Calculated properties

PbSi5C6 (P31m) / GFN1-xTB (tight binding) / volume per atom 12.1 Å^3/atom
diniobium pentoxide (Cmmm) / PBEsol / density ρ 4.628 g cm⁻³ / average nearest-neighbor distance 1.924 angstrom / unit-cell parameter a 3.817 angstrom / unit cell dimension b 13.00 angstrom / unit-cell parameter c 3.845 angstrom / average nearest-neighbor distance at the 6-coordinate Nb site 1.983 angstrom [observed: Nb2O5 (phase not stated): density 4.46 g/cm³]
tungsten diphosphide (C2/m), 3 GPa / r²SCAN / theoretical energy gap 0.00 eV [observed: WP2 (Cmc21) at ambient pressure: band gap 0 eV (a metal, no gap)]
HgZnO2 (P3m1) / RPBE (remark: without LO-TO splitting) / highest Γ-point phonon frequency 508 cm-1
GaSBr, sheet, +1% biaxial strain in its plane / r²SCAN / effective mass of electrons 0.34 m_0
germanous oxide, isolated sheet / PBE / hole conductivity effective mass (directional harmonic mean) 1.849 m_0
Cr5Te8 (P-3m1), 2 GPa / LDA / DOS within ~0.4 eV of EF 0.460 states/eV per atom / spin polarization P close to the Fermi level 64.15 % / maximum local spin moment 3.381 μ_B
HfTaNi6 (P-6m2) / PBEsol / formation energy per atom -0.46 eV atom⁻¹
Y3ScP4 (Pm-3m) / PET-MAD-S 1.6 (machine-learned potential) / Voigt–Reuss–Hill shear modulus 61.09 GPa / Young's modulus (Voigt–Reuss–Hill average) 147.2 GPa / elastic stiffness constant C11 204.2 GPa / elastic stiffness constant C12 22.37 GPa / elastic stiffness constant C44 46.59 GPa / Voigt-Reuss-Hill Poisson ratio ν_VRH 0.204
Mo2SiGe3 (Pm), 10 GPa / TPSS / DOS within ~0.4 eV of EF 0.119 states/eV per atom
diruthenium phosphide (Pnma), biaxially strained by +0.5% in the (001) plane / PBEsol / unit-cell parameter a 5.855 angstrom / unit cell dimension b 3.856 angstrom / unit-cell parameter c 6.889 angstrom / density ρ 9.957 g cm⁻³ / average nearest-neighbor distance 2.268 angstrom / shortest Ru–X distance (X in the first shell) 2.256 angstrom [observed: Ru2P (Pnma): a = 5.902, b = 3.859, c = 6.896 Å (diffraction, on the paper's own axes); unstrained Ru2P (Pnma): density 9.855 g/cm³ (x-ray)]
VSnS3Se (P3m1) / LDA / volume per atom 19.5 Å^3/atom
TiW (Pm-3m), biaxially strained by -1% in the (001) plane / EAM (force field) / strain energy Es 3.176 meV/atom / average in-plane stress (σxx + σyy)/2 (tensile > 0) -3.055 GPa
HfTiSiGe (Pmm2) / PET-OMAD-S (machine-learned potential) / bulk elastic modulus 123 GPa
GaAl2BN4 (Aem2) / PBE / effective mass of electrons 0.47 m_0
KBiO2 (R-3m) / PBEsol (remark: doubtful: it includes the strain energy of another functional's geometry) / formation energy per atom -1.49 eV atom⁻¹